Calculated properties

tetragonal strontium molybdate; B3LYP; computed electronic band gap: 5.62 eV
rock salt lanthanum monotelluride; MS2; bulk modulus K: 60 GPa; vs experimental value: bulk modulus 55 GPa